Simulation summary

[r2SCAN] Mg₂FeH₆ (magnesium iron hexahydride) (Fm3̄m), strained +6.75% in shear between [110] and [001] (remark: without LO-TO splitting): highest Γ-point phonon frequency = 1984 1/cm [experimental value: unstrained Mg2FeH6 (Fm-3m): highest zone-centre phonon 1873 cm⁻¹ (Raman and inelastic neutron scattering)]
[RPA@r2SCAN] tungsten germanide (WGe) (P4/nmm): formation enthalpy = 0.06 eV per atom
[HSE06] rhodium palladium arsenide (RhPdAs) (P4/nmm), uniaxial strain ε = -0.8% along [100]: theoretical band gap Eg = 0.00 eV
[MS2] AgSbH₆ (P4/mmm), P4/mmm atomic arrangement with 67% mixed pairs (remark: doubtful: it includes the strain energy of another functional's geometry): E − E(Fm3̄m ordering) = 39.57 meV per atom
[BEEF-vdW] Ir-Ag-Cu-Al compound IrAg₂CuAl₄ (P3m1): formation enthalpy = -0.23 eV per atom
[PBEsol] Sc4SbTeSeS (P2/m): atomic volume = 21.2 Å^3/atom
[AK13] magnesium mercury zinc telluride (MgHg₂Zn₂Te₅) (C222₁): conduction-band effective mass = 0.16 m_0
[r2SCAN] Nb-Re-Mo compound Nb₄ReMo (Cmmm), pressurized to 3 GPa: density of states within about 0.2 eV of the Fermi energy = 0.555 states/eV per atom
[HSE06] PtGe4 (P3121): formation enthalpy = -0.14 eV per atom
[r2SCAN+rVV10] C₆H₁₂Cl₂HgN₄S₃ (P1̄): formation enthalpy = -0.22 eV per atom
[LDA] RbAlAsH (P63mc): theoretical band gap Eg = 1.87 eV
[PBEsol] Cd₄S₃Te (C2/c): density of states within about 0.4 eV of the Fermi energy = 0.249 states/eV per atom
[HSE06+D3(BJ)] C₄Cl₆ (C2/m): theoretical band gap Eg = 5.51 eV
[PBEsol] Rh-Cu compound RhCu₃ (I4/mmm), strained +3.6% in shear between [100] and [001]: theoretical band gap Eg = 0.00 eV
[PET-OMat-S (machine-learned potential)] tantalum manganese carbide (TaMnC) (P6̄2m): lowest optical-branch frequency at the BZ center (negative for an imaginary mode) = 135.9 1/cm
[PBEsol] Ti-Re-Al compound Ti₃Re₈Al (P3m1): atomic volume = 15.8 Å^3/atom
[SOGGA11] V-Co-Pd compound V₂Co₃Pd (C2): magnetic moment per atom = 0.31 μ_B/atom
[LDA+U] Au₂Co₂TeO₆ (C2/m), using the Ag₂Co₂TeO₆ cell parameters: highest spin magnetic moment among all atomic sites = 2.614 μ_B
[PBEsol] Rh-Mg-Sn compound Rh₂Mg₂Sn (P3̄m1): theoretical band gap Eg = 0.00 eV
[SevenNet-l3i5 (machine-learned potential)] PdCoFe4 (P4/mmm) (remark: doubtful: it relaxed to a cell whose proportions differ from the given one's by over 8%): atomic volume = 12.2 Å^3/atom
[PET-OMat-S (machine-learned potential)] W-Rh-Al compound WRh₂Al (P4/mmm), ε_biax = -2% in the (100) plane: elastic strain energy = 17.77 meV per atom, mean in-plane stress σ∥ (positive = tensile) = -10.38 GPa
[vdW-DF2] rubidium scandium gallium fluoride (RbScGaF₇) (Amm2): theoretical band gap Eg = 4.76 eV
[LDA] GeH₂Cl₂ (C2/m) (remark: doubtful: it relaxed to a cell whose proportions differ from the given one's by over 8%): hole effective mass mh* harmonically averaged over directions = 2.088 m_0
[r2SCAN+D3(BJ)] copper zirconium telluride (Cu₂ZrTe₃) (P2₁/m) (remark: doubtful: it includes the strain energy of another functional's geometry): formation enthalpy = -0.56 eV per atom